Within r²SCAN, Lu2Sc2Cu4O4SeS3 (space group I4mm, tetragonal) is found to have a me* of 1.75 m₀. Within GGA-PBEsol, the (100) facet of Cu2GeSe2Te (space group Imm2, orthorhombic) (8.1 Å slab) is found to have an electron affinity (EA) of 4.72 eV. Within GGA-PBEsol, Y replacing Nb in AlB2-type niobium diboride (space group P6/mmm, hexagonal) (1 in every 8 substituted) is found to have an electronic density of states near the Fermi level (within about 0.4 eV) of 0.312 states/eV per atom. Zn2Ge2P3Sb (space group C2) was studied in r²SCAN, where its bulk modulus B equals 74 GPa. Within HSE, BaH4O2Br2 (space group C2/c, monoclinic) is found to have a cell length a of 10.57 angstrom, a b-axis lattice constant of 7.199 angstrom, a c-axis lattice parameter of 8.433 angstrom, a mass density of 3.767 g/cm³, a mean NN distance of 1.495 angstrom and a β angle of the conventional unit cell of 113.7 °. As measured, it has a = 10.429, b = 7.195, c = 8.375 Å (297 K, neutron diffraction study, on the paper's own axes) and a density of 3.69 g/cm³ (monoclinic). The (10-10) facet of MgCd2Se3 (space group P-3m1, trigonal) (10.3 Å slab) was studied in N12-SX, where its theoretical band gap Eg equals 1.11 eV. RbCdCO3F (space group P-6c2, hexagonal) was studied in r²SCAN, where its cell length a equals 5.221 angstrom and its c-axis lattice parameter equals 9.116 angstrom. In the lab, it shows a = 5.211, c = 9.065 Å. Se replacing F in RbH2OF (space group Pnma, orthorhombic) (1 in every 8 substituted) was studied in r²SCAN+D3(BJ)-ATM, where its theoretical maximum bandgap in the neighbourhood of the Fermi energy equals 3.397 eV and its theoretical energy of the lowest unoccupied state relative to the highest occupied state equals 0.882 eV. Within SevenNet-l3i5 (machine-learned potential), Pu2SOF2 (space group P-4m2, tetragonal) is found to have a mixing enthalpy with respect to P4/nmm PuOF and P4/nmm PuSF of 174.3 meV/atom. Pd5Ag2Bi (space group C2/m) was studied in TM, where its electronic density of states near the Fermi level (within about 0.4 eV) equals 0.443 states/eV per atom. Within PET-OMAD-S (machine-learned potential), Nb2WS5Se (space group Cm, monoclinic) (remark: doubtful: it includes the strain energy of another functional's geometry) is found to have a formation energy of -1.02 eV/atom. Within SOGGA, IrNiSi (space group F-43m, cubic) is found to have an electronic density of states near the Fermi level (within about 0.4 eV) of 0.408 states/eV per atom.